## CaPt (space group P4/mmm, #123)
r²SCAN results
atomic volume: 21 Å³/atom

## clinopyroxene MnGeO3
HSE06 results
atomic volume: 12 Å³/atom
measured: MnGeO3 (Pbca): volume 12.07 Å³/atom (diffraction)

## InZr3N2 (space group P6_3/mmc, #194)
r²SCAN results
atomic volume: 16 Å³/atom

## ordered Ta4Se0.5S0.5 (space group C2/m, #12)
r²SCAN results
atomic volume: 18 Å³/atom

## Ag4Sn7Se16 (space group R-3m, #166)
r2SCAN+rVV10 results
atomic volume: 26 Å³/atom

## CuHgSI (space group Pna2_1, #33)
r2SCAN+rVV10 results
atomic volume: 26 Å³/atom
measured: volume 26.11 Å³/atom (diffraction)

## Tl2ScInO4 (space group P2/m, #10)
HSE06 results
atomic volume: 15 Å³/atom

## ScTa2N3 (space group P6_3/mmc, #194)
r²SCAN results
atomic volume: 11 Å³/atom

## RbY3HfZrO9 (space group P2_1/m, #11)
PBEsol results
atomic volume: 14 Å³/atom

## TiV2O4 (space group Cmmm, #65)
r²SCAN results
atomic volume: 11 Å³/atom

## Ni2IrPt5Si8H (space group Cm, #8), nonmagnetic calculation
r²SCAN results
atomic volume: 14 Å³/atom

## Ta3AuSnC2 (space group P2/m, #10)
PBEsol results
atomic volume: 15 Å³/atom

## KGdSnO4 (space group P-42_1m, #113)
r²SCAN results
atomic volume: 15 Å³/atom

## MgBeSi2As4 (space group I-4, #82)
HSE06 results
atomic volume: 21 Å³/atom

## CsPd4Se2Cl4 (space group I-4m2)
r²SCAN results
atomic volume: 31 Å³/atom

## Nb4Pt5Sn5 (space group I-4, #82)
r²SCAN results
atomic volume: 22 Å³/atom

## Cs3Ta2As4O12Cl (space group R-3m)
r²SCAN results
atomic volume: 20 Å³/atom

## rock-salt LaN (space group Fm-3m, #225), nonmagnetic calculation
r²SCAN results
atomic volume: 19 Å³/atom
measured: LaN (Fm-3m): volume 18.50 Å³/atom (diffraction)

## Ac3O4 (space group I-43d)
r²SCAN results
atomic volume: 17 Å³/atom

## Zr5NiSb3 (space group P6_3/mcm, #193)
r²SCAN results
atomic volume: 21 Å³/atom

## Sc2SbSe (space group Pmmn, #59)
r²SCAN results
atomic volume: 23 Å³/atom

## Ta3W2In (space group P4/nmm)
r²SCAN results
atomic volume: 18 Å³/atom

## Ir3O7 (space group P2_1/c, #14)
r²SCAN results
atomic volume: 11 Å³/atom

## orthorhombic Pt3Si
PBEsol results
atomic volume: 15 Å³/atom

## Dy2NCl3 (space group Pbcn, #60)
r2SCAN+rVV10 results
atomic volume: 21 Å³/atom

## ordered CuNbSe1.5S0.5 (space group P2_12_12_1, #19)
r2SCAN+rVV10 results
atomic volume: 18 Å³/atom

## Pt2CuGa (space group P4/mmm, #123)
r²SCAN results
atomic volume: 14 Å³/atom

## Ni2ZrSb (space group Pnma, #62)
r²SCAN results
atomic volume: 16 Å³/atom

## IrPtZn2 (space group P4/mmm, #123)
revTPSS results
atomic volume: 14 Å³/atom

## Al15Ti8O36(AsO4) (space group Pm, #6)
HSE06 results
atomic volume: 10 Å³/atom

## PaVO5 (space group Pnma, #62)
r²SCAN results
atomic volume: 17 Å³/atom

## NiAs2O4 (space group P4_2/mbc, #135)
r²SCAN results
atomic volume: 14 Å³/atom